Computed values

Crystal	Space group	System	expt.	Functional	Remark	Result
Cu3Au-type MnNi<sub>3</sub> (111)	-	d<sub>slab</sub> = 8.2 Å	-	MEAM (force field)	-	surface energy 1.56 J/m²
ScSbSe2Te	R3m	-	-	PBE+D3(BJ)	-	mean electron mass 0.55 electron masses
Al1 As2 Ga1 (11-20)	R3m, No. 160	d<sub>slab</sub> = 6.0 Å	-	DFT (PBEsol)	-	ionization potential 5.19 eV
Ga1 In1 O3	R3c, No. 161	-	-	DFT (PBE)	-	energy of formation -1.66 eV per atom
polar orthorhombic hafnia (100)	Pca2<sub>1</sub>, No. 29	d<sub>slab</sub> = 10.4 Å	bulk HfO2 (phase not stated): smallest direct gap 5.9 eV	DFT (PBE)	-	computed smallest direct gap 4.189 eV
chalcopyrite magnesium silicon arsenide	I-42d, No. 122	-	band gap 1.83 eV	rSCAN	-	computed widest gap near the Fermi level 1.500 eV; computed gap between filled and empty levels 1.500 eV
Ge1 O8 Si3	P2/m, No. 10	neutral O self-interstitial, 48-atom supercell, referenced to the pure elements	-	DFT (PBE)	-	defect formation energy 4.70 eV
FeB4	Pnnm	(010) surface, 13.2 Å film	-	MACE-MPA-0 (machine-learned potential)	-	surface energy 3.06 J/m²
Au4 Th3	R-3, No. 148	-	-	DFT (PBEsol)	-	density of states within about 0.4 eV of the Fermi level 0.951 states/eV per atom
As1 Ga4 P1 Sb2 (010)	Cm, No. 8	d<sub>slab</sub> = 4.1 Å	-	rSCAN	-	ionization potential 5.34 eV
ZrSSe	Cm	sheet, 1 layer	-	rVV10	-	cleavage energy 0.37 J/m²
C3 Nb1 Ta2 (001)	I4/mmm, No. 139	d<sub>slab</sub> = 20.2 Å	-	DFT (LDA)	-	density of states within about 0.2 eV of the Fermi level 0.313 states/eV per atom
Al5 As1 P4	R3m, No. 160	-	-	LAK	-	hole mass (harmonic mean over directions) 0.412 m_e
Ge1 Si7	P-43m, No. 215	neutral missing Ge atom, 32 atoms/cell	-	DFT (PBEsol)	-	mean outward shift of the defect site's first shell of neighbours -0.203 Å; largest shift of a host atom 0.203 Å
Sr2FeO4	-	(001) film, about 12 Å thick (on the ordered crystal's own axes), with Mg for the outermost Sr	-	DFT (PBE)	-	net moment 0.45 μB per atom
Ti2SeS2Te	P3m1	-	-	DFT (LDA)	-	energy of formation -1.13 eV per atom
NaCuO	I4/mmm	-	a = 8.87, c = 4.67 Å (diffraction)	DFT (PBEsol)	-	lattice constant a 8.764 Å; lattice constant c 4.682 Å
monoclinic gallium(III) oxide (100)	-	d<sub>slab</sub> = 6.1 Å	-	DFT (LDA)	-	ionization potential 7.50 eV
magnesium metasilicate ilmenite (10-11)	-	d<sub>slab</sub> = 7.9 Å	-	DFT (PBE)	-	electron affinity 2.39 eV
Cu	Fm-3m	(311) surface, 7.5 Å film	Cu (fcc, Fm-3m): mean surface energy 1.7 J/m²	DFT (PBE)	doubtful: it includes the strain energy of another functional's geometry	surface energy 1.74 J/m²
SnSiO4	Pc	-	-	PBE0@PBE	-	computed band gap 5.13 eV
Ta1 W2	Fmmm, No. 69	neutral W-on-Ta antisite defect, biaxially strained by -1.2% in the (001) plane ({110} in cubic notation), cell of 36 atoms, tantalum-rich conditions	-	DFT (r2SCAN)	doubtful: it includes the strain energy of another functional's geometry	defect formation energy -0.03 eV
chromium silicon telluride	R-3, No. 148	-	-	r2SCAN+rVV10	doubtful: the result may have an error that comes from the set-up or the analysis	hole mass (harmonic mean over directions) 0.736 m_e
In6TeSe3S2	-	sheet	-	HSE06@PBE	-	computed band gap 2.42 eV